Simulation summary

GGA-PBEsol predicts that the (10-10) surface of Ta2GaC MAX phase [P63/mmc] (10.7 Å film) has a calculated energy band gap of 0.00 eV.
PBE+D3(BJ) predicts that a (0001)-oriented film of C1 O2 (thickness ~8 Å, S replacing the outermost O atoms) has a calculated energy band gap of 2.52 eV.
HSE06@PBE gives InGaN2 [Pmn21] a calculated energy band gap of 1.30 eV. When In0.5Ga0.5N (alloy, wurtzite, P63mc) is measured, the band gap is 1.75 eV (film, 295 K, optical absorption).
revPBE gives NiAs-type CrSb(112̄0) surface (8.0-Å-thick slab) a calculated energy band gap of 0.00 eV. In experiments on bulk CrSb (P63/mmc), the band gap is 0 eV (metallic, no gap).
rev-vdW-DF2 gives Pd1 Sn1(100) surface [Pnma] (6.1-Å-thick slab) a calculated energy band gap of 0.00 eV. As measured, bulk Pd1 Sn1 (B31, Pnma) has a band gap of 0 eV (a metal, no gap).
GGA-PBEsol predicts that P2 W1(010) surface [Cmc2₁] (22.4-Å-thick slab) has a calculated energy band gap of 0.00 eV. In the lab, bulk P2 W1 (Cmc21) shows a band gap of 0 eV (a metal, no gap).
HSEsol predicts that a sheet of Sb2S3 [R-3m] (3 layers) has a calculated energy band gap of 0.70 eV. Experimentally, bulk Sb2S3 (Pnma) has a band gap of 1.68 eV.
GGA-PBE predicts that the (100) surface of HfIrSi2 [Pmn21] (6.1 Å film) has a calculated energy band gap of 0.00 eV.
HSE06@PBE gives YBiTe3 [R3m] a calculated energy band gap of 1.23 eV.
r²SCAN predicts that C2 Cr1 Mo3 N2 [P6̄m2] has a calculated energy band gap of 0.00 eV.
r²SCAN gives Ge1 In1 O7 Sc1 Si1 [P1] a calculated energy band gap of 4.02 eV.
WC gives wolframite-type ScTaO₄(010) surface (5.7-Å-thick slab) a calculated energy band gap of 4.04 eV.
HSE gives H2 K1 P1 [P2₁/m] a calculated energy band gap of 3.04 eV.
LDA gives a sheet of rhombohedral SbI3 [R-3] (1 layer) a calculated energy band gap of 2.11 eV. In the lab, bulk SbI3 (R-3) shows a band gap of 2.3 eV.
LAK gives the (11-20) surface of ScInAl2N4 [R-3m] (4.6 Å film) a calculated energy band gap of 0.00 eV.
GGA-PBE predicts that the (100) surface of Ag2Cd [Immm] (9.1 Å film) has a calculated energy band gap of 0.00 eV.
GGA-PBEsol predicts that Al3 Ga6 In2 P12 Sb1 [C2] has a calculated energy band gap of 0.00 eV.
HSE06@PBE predicts that a 2D sheet of Al1 Ge2 Sb1 Se5 [P3m1] (1L) has a calculated energy band gap of 0.98 eV.
GGA-PBE gives Tl3AsSe2S [Cm] a calculated energy band gap of 0.70 eV.
GGA-PBEsol predicts that anti-CdCl2-type Cs₂O(112̄0) surface (6.2-Å-thick slab) has a calculated energy band gap of 0.85 eV. As measured, bulk Cs2O (R-3m) has a band gap of 2.0 eV (approximate).
AM05 predicts that the (001) surface of SnGeO4 [P-421m] (18.3 Å film) has a calculated energy band gap of 0.00 eV.
rev-vdW-DF2 gives a 2D sheet of Br2 Pb1 [Cmce] (thickness of 3 layers) a calculated energy band gap of 2.51 eV. Experiment gives bulk Br2 Pb1 (Pnma) an optical gap of 3.93 eV (8 K, two-photon excitation spectroscopy).
GGA-PBEsol predicts that Cd1 Si3 Sr1(100) surface [I4mm] (4.6-Å-thick slab) has a calculated energy band gap of 0.00 eV.
HSE06@PBE gives a (110)-oriented film of Br6 Cs2 Pt1 (thickness t ≈ 8 Å (ordered-cell indices), F substitution at the outermost Br sites) a calculated energy band gap of 2.93 eV.